At the sX-LDA level, Li2AgAsS4 (100) (No. 121) (11.1 Å thick film) shows a computed band gap E_g of 2.06 eV.
At the HSE level, the (010) facet of ScNbO4 (scandium niobate) (No. 15) (5.2 Å thick film) (remark: doubtful: the cells may differ in a second way, such as a distortion that only some of them made, so their differences needn't come from the stated change) shows a computed band gap E_g of 5.20 eV. Experimentally, bulk ScNbO4 (monoclinic wolframite-type, P2/c) has a band gap of 4.8 eV (powder, UV-vis diffuse reflectance).
According to r²SCAN, BaPdRhCd (No. 31) has a computed band gap E_g of 0.00 eV.
According to vdW-DF-cx, ordered Hf2Pt2Al0.5In0.5Sb (No. 82) has a computed band gap E_g of 0.91 eV.
According to HSE, the (110) surface of WCr3 (Fm-3m) (8.2 Å film) has a computed band gap E_g of 0.00 eV.
At the HSE level, a (11-20) surface slab of La2Al2Se (~9 Å thick, indexed on the ordered crystal's axes, outermost La replaced by Lu) shows a computed band gap E_g of 0.00 eV.
According to r2SCAN-L, a (11-20) surface slab of BaZnGe (thickness ~9 Å, Ca replacing the outermost Ba atoms) has a computed band gap E_g of 0.15 eV.
At the HISS level, ScMnSi (No. 62) shows a computed band gap E_g of 0.00 eV.